How well do first-principles methods describe Ba2YNbO6 (Fm-3m)?

Lattice constant a: calculated: r2SCAN 8.459 Å; PBE 8.508 Å; PBEsol 8.409 Å | measured: 8.436 Å; 8.434 Å (295 K, powder XRD); 8.441 Å (X-ray powder diffraction); 8.432 Å (diffraction)
Band gap: calculated: PBEsol 3.03 eV; LDA 2.96 eV; r2SCAN+rVV10 3.54 eV; mBJ 3.83 eV; r2SCAN 3.53 eV; AM05 2.91 eV; TPSS 3.21 eV; PBE 3.02 eV; GW (G0W0 from PBE) 4.39 eV; DD-r2SCANH with spin-orbit coupling 5.37 eV; PBE0 5.15 eV; PBE0@PBE 5.52 eV; GW (G0W0 from r2SCAN) 4.90 eV; GW (G0W0 from PBEsol) 4.53 eV | measured: 3.8 eV (powder, diffuse reflectance)
Volume: calculated: PET-MAD-S 1.6 (machine-learned potential) 15.12 Å³/atom; r2SCAN+rVV10 15 Å³/atom; r2SCANh 15.04 Å³/atom; MACE-MPA-0+D3(BJ) (machine-learned potential) 15.4 Å³/atom; LDA 14.52 Å³/atom; r2SCAN 15.14 Å³/atom; AM05 15.05 Å³/atom; SevenNet-0+D3(BJ) (machine-learned potential) 15.44 Å³/atom; PBEsol 14.87 Å³/atom; PET-MAD-S 1.6+D3(BJ) (machine-learned potential) 14.99 Å³/atom; PBE 15.4 Å³/atom; PET-OMAD-S (machine-learned potential) 14.91 Å³/atom; HSE06 15 Å³/atom; PW91 15.36 Å³/atom | measured: 14.99 Å³/atom (diffraction)
Static dielectric constant: calculated: r2SCAN 54.26; PBE 79.65 | measured: 33 (at 1 MHz)
Highest zone-center phonon (calculated without LO-TO splitting): calculated: RPBE 752.9 cm⁻¹; PET-OMat-S (machine-learned potential) 774 cm⁻¹; SevenNet-l3i5 (machine-learned potential) 769.6 cm⁻¹; MACE-MPA-0 (machine-learned potential) 770.6 cm⁻¹; r2SCANh 821 cm⁻¹; r2SCAN 808.2 cm⁻¹; PBEsol 805.4 cm⁻¹; PET-MAD-S 1.6+D3(BJ) (machine-learned potential) 795.9 cm⁻¹; PBE 775.9 cm⁻¹; AM05 797.1 cm⁻¹; PET-OMAD-S (machine-learned potential) 788.3 cm⁻¹; LDA 828.7 cm⁻¹ | measured: 806 cm⁻¹ (powder, Raman)
Young's modulus: calculated: PET-OMAD-S (machine-learned potential) 195.8 GPa; PBEsol 207 GPa; MACE-MPA-0 (machine-learned potential) 174.9 GPa; r2SCAN 214 GPa; PET-OMat-S (machine-learned potential) 192.9 GPa; PBE 196.8 GPa | measured: 217 GPa (nanoindentation)